DFT results

According to DFT (r2SCAN), 8H-SiC [P63mc] (-0.5% biaxial strain in the (0001) plane) has a mean atomic volume of 10.2 Å³ per atom. As measured, unstrained SiC (8-layer polytype, P63mc) has a volume of 10.34 Å³/atom (diffraction).

According to r2SCAN+rVV10, ordered Ba2Si0.75Ge0.25O4 [Pm] has an enthalpy of formation of -3.19 eV/atom.

At the PET-OMat-S (machine-learned potential) level, Ba2LaAsO6 [Fm-3m] shows a lowest optical-branch frequency at the BZ center (negative for an imaginary mode) of 64.08 cm^-1, an average lattice thermal conductivity at 300 K of 3.393 W/m-K and an average lattice thermal conductivity of the isotopically pure crystal at 300 K of 3.400 W/m-K.

At the DFT-PBEsol level, SiO2 [C2] shows a calculated minimum direct energy gap of 5.757 eV. Experiment gives SiO2 (P42/mnm) an optical gap of 8.75 eV (single crystal, 290 K, optical absorption threshold).

According to HISS, ScPt2Zn3 [P6/mmm] (biaxially strained by +0.5% in the (0001) plane) has a mean atomic volume of 16.3 Å³ per atom.

According to revPBE0, K2NaInF6 [I4/m] has a lowest optical-branch frequency at the BZ center (negative for an imaginary mode) of -33.79 cm^-1.

According to MN15-L, Pb2Ti3O8 [C2/m] has a calculated minimum direct energy gap of 2.489 eV.

According to PBEsol+DMFT, cubic BaFeO3 [Pm-3m] has a largest long-lived d-shell local moment in the paramagnetic state of 3.810 μB and a largest instantaneous d-shell magnetic moment of 3.966 μB.

At the TASK level, HgAt [F-43m] (fixed AgAt cell) shows a calculated band gap E_g of 0.00 eV.

At the DFT (r2SCAN) level, YAl2 [P6/mmm] (remark: without LO-TO splitting) shows a highest Γ-point phonon frequency of 373 cm^-1.

At the DFT (r2SCAN) level, ordered Mg0.5Zn0.5O [P4/mmm] (under uniaxial strain of -1.5% in the [110] direction) shows a unit-cell edge length a of 2.986 Å, a c-axis lattice parameter of 4.255 Å, a density of 5.329 g cm⁻³, a mean nearest-neighbour distance of 2.090 Å, a minimum distance from O to its nearest neighbors of 2.090 Å and a longest O–neighbour distance in the first coordination sphere of 2.132 Å.

At the DFT-PBEsol level, ZnSiN2 [I-42d] (biaxially strained by +1.2% in the (001) plane) shows a calculated minimum direct energy gap of 3.266 eV.

At the hybrid DFT (HSE06) level, YZrInGa [P4mm] (remark: doubtful: it includes the strain energy of another functional's geometry) shows an enthalpy of formation of -0.52 eV/atom.

According to hybrid DFT (HSE06), Cd2HgS2Te [P3m1] has a calculated band gap E_g of 0.20 eV.

According to HISS, TaCuPtPd [I-4m2] has a calculated band gap E_g of 0.00 eV.

According to ωB97X, Al3P2As [P3m1] has a calculated minimum direct energy gap of 7.792 eV.

According to rev-vdW-DF2, Au2In2SnSb [R3m] has an electronic DOS in a window of about ±0.2 eV centered on the Fermi energy of 0.371 states/eV per atom.

At the AM05 level, Ca2AlNbO6 [Fm-3m] shows a mean atomic volume of 11.3 Å³ per atom.

According to r2SCAN+rVV10, CsPbInCl6 [P312] has a mean atomic volume of 35.8 Å³ per atom.

At the DFT (r2SCAN) level, Cs2KLa3Te6 [C2/m] (fixed Cs2KAc3Te6 cell) shows a lowest optical-branch frequency at the BZ center (negative for an imaginary mode) of 46.75 cm^-1, a mean high-frequency relative permittivity of 5.254 and a zero-frequency electronic refractive index (directional average) of 2.292.

At the hybrid DFT (HSE06) level, CoSnCl5F [P1] (at 1 GPa) shows a lowest optical-branch frequency at the BZ center (negative for an imaginary mode) of 84.64 cm^-1.

At the DFT (r2SCAN) level, Nb4GaC2P [P-6m2] shows an electronic DOS in a window of about ±0.2 eV centered on the Fermi energy of 0.357 states/eV per atom.

At the hybrid DFT (HSE06) level, MnSe2 [P63/mmc] (remark: not the ground state) shows a total magnetic moment per atom of 1.00 μB per atom. In experiments on MnSe2 (P-3m1), the saturation moment per atom is 1.3 μB (monolayer, film, approximate, MBE-grown on GaSe-seeded GaAs).

According to MACE-MPA-0 (machine-learned potential), YRbO2 [R-3m] has a mean atomic volume of 20.3 Å³ per atom.

According to HISS, hexagonal close-packed Ti ([0001] axis strained by +2%, remaining dimensions unchanged) has a calculated band gap E_g of 0.00 eV. When unstrained Ti (P63/mmc) is measured, the band gap is 0 eV (a metal, no gap).

At the PET-OMAD-S (machine-learned potential) level, BeZnCd4Te6 [Cm] shows an enthalpy of formation of -0.37 eV/atom.

According to r2SCAN+D3(BJ), ordered In0.75Ga0.25Te0.5Se0.25S0.25 [Cm] (sheared by +2.25% between the [001] and [010] axes) (remark: without LO-TO splitting) has a highest Γ-point phonon frequency of 287 cm^-1.

According to hybrid DFT (HSE06), ordered PbS0.2Se0.6Te0.2 [R3m] has a calculated minimum direct energy gap of 0.753 eV.

At the DFT (r2SCAN) level, Si3C2 [Cm] (biaxially strained by +1.6% in the (001) plane) shows an electronic DOS in a window of about ±0.2 eV centered on the Fermi energy of 0.140 states/eV per atom, an E_strained − E_unstrained of 5.351 meV per atom and a mean in-plane stress (negative in compression) of 4.410 GPa.

According to DFT-PBEsol, ordered SnS1.75Se0.25 [R3m] (at 3 GPa) has a mean atomic volume of 22.1 Å³ per atom.

According to DFT (r2SCAN), BaMgZrSe4 [P4/nbm] (biaxially strained by +0.8% in the (001) plane) has a unit-cell edge length a of 8.346 Å, a c-axis lattice parameter of 6.641 Å, a density of 4.083 g cm⁻³, a mean nearest-neighbour distance of 2.684 Å, a minimum distance from Mg to its nearest neighbors of 2.622 Å and a longest Mg–neighbour distance in the first coordination sphere of 2.622 Å.

According to DFT-PBEsol, Au2CdSiSe2Te2 [C2] has a mean atomic volume of 26.0 Å³ per atom.